First-principles data

A15 V3Si (Pm-3n) (uniaxially strained by +1.5% along [111]) was studied in PBEsol, where its cell volume per atom equals 12.6 Å^3/atom. Measurements on unstrained V3Si (Pm-3n) find a volume of 13.15 Å³/atom (diffraction).
Cu6RhNi (P4/mmm) was studied in r2SCAN, where its cell volume per atom equals 11.7 Å^3/atom.
Within GW (G0W0 from PBE), Zn3MgSTe3 (Amm2) is found to have a calculated energy band gap of 1.37 eV.
Within PBEsol, YCuS2 (Pnma) is found to have a cell volume per atom of 20.0 Å^3/atom. In experiments on YCuS2 (Pnma), the volume is 21.06 Å³/atom (diffraction).